Simulation summary

rev-vdW-DF2+SOC gives CrCo5 (space group P4/mmm, #123) a net magnetic moment μ of 1.00 μ_B/atom.
DFT (PBEsol) predicts that Co2Pt2Rh3 (space group R3m, #160) (on the lattice of Co2Pt2Cu3) has a net magnetic moment μ of 0.54 μ_B/atom.
DFT (PBEsol) predicts that Co2Pt2Cu3 (space group C2/m) (-0.75% biaxial strain in the (001) plane) has a net magnetic moment μ of 0.54 μ_B/atom.
DFT (PBEsol) gives Heusler TiCo2Ge a net magnetic moment μ of 0.50 μ_B/atom. As measured, it has a saturation moment per atom of 0.485 μB (L2_1).
r2SCAN+rVV10 predicts that MgMnCoPt (space group P-42m, #111) (-1% biaxial strain in the (100) plane) has a net magnetic moment μ of 1.30 μ_B/atom.
DFT-LDA predicts that ScPt2Ni (space group I4/mmm, #139) has a net magnetic moment μ of 0.05 μ_B/atom.
DFT (PBEsol) gives Mn4Co3Ni (space group P4/mmm, #123) a net magnetic moment μ of 2.07 μ_B/atom.
DFT-LDA gives CrFe4Rh (space group F-43m, #216) (remark: doubtful) a net magnetic moment μ of 0.83 μ_B/atom.
DFT (PBEsol) predicts that Hf4Fe3Rh (space group P4/mmm, #123) has a net magnetic moment μ of 0.10 μ_B/atom.
HSE06 hybrid DFT predicts that Mo5CoPd3Pt (space group Pmm2, #25) (on the lattice of Cu5CoPd3Pt) has a net magnetic moment μ of 0.16 μ_B/atom.
HSE06 hybrid DFT gives Cu2NiO2 (space group C2/c, #15) (spins up-down-up-down) a net magnetic moment μ of 0.00 μ_B/atom.
HSE06 hybrid DFT gives Mn2CoZn (space group F-43m) (remark: not the ground state) a net magnetic moment μ of 2.50 μ_B/atom.
DFT (PBEsol) gives Sr3NbFe2S9 (space group P-3m1, #164) a net magnetic moment μ of 0.43 μ_B/atom.
r2SCAN meta-GGA gives ZnMn2CrO6 (space group R3, #146) (-0.75% biaxial strain in the (0001) plane) a net magnetic moment μ of 0.40 μ_B/atom.
MVS predicts that Ta2CrPd9 (space group P4/mmm, #123) has a net magnetic moment μ of 0.36 μ_B/atom.
HSE06 hybrid DFT predicts that MnCr2GeSe6 (space group R3) has a net magnetic moment μ of 1.09 μ_B/atom.
HSE06 hybrid DFT gives Hf4Fe3Ir (space group P4/mmm) a net magnetic moment μ of 0.57 μ_B/atom.
SCAN+rVV10 gives ZrV3S5Te3 (space group P3m1) a net magnetic moment μ of 0.31 μ_B/atom.
DFT-LDA gives Mn4NiIr3 (space group I4/mmm, #139) a net magnetic moment μ of 1.83 μ_B/atom.
DFT-LDA gives BaMn2PAs (space group I4mm, #107) a net magnetic moment μ of 0.55 μ_B/atom.
HSE06 hybrid DFT gives TiOsFeAl (space group F-43m, #216) (+1.2% biaxial strain in the (001) plane) a net magnetic moment μ of 0.70 μ_B/atom.
PBEsol+SOC predicts that Mn2CoAl (space group F-43m) has a net magnetic moment μ of 1.77 μ_B/atom. As measured, Mn2CoAl (F-43m) has a saturation moment per atom of 0.5 μB (polycrystal, 5 K, SQUID magnetometry).
DFT (PBEsol) gives Fe3Co2 (space group P-3m1, #164) (-3% biaxial strain in the (0001) plane) a net magnetic moment μ of 2.25 μ_B/atom.
HISS predicts that MnFeNi4Ga2 (space group P4/mmm) (+1% uniaxial strain along [001]) (remark: doubtful: it relaxed to a cell whose proportions differ from the given one's by over 8%) has a net magnetic moment μ of 1.18 μ_B/atom.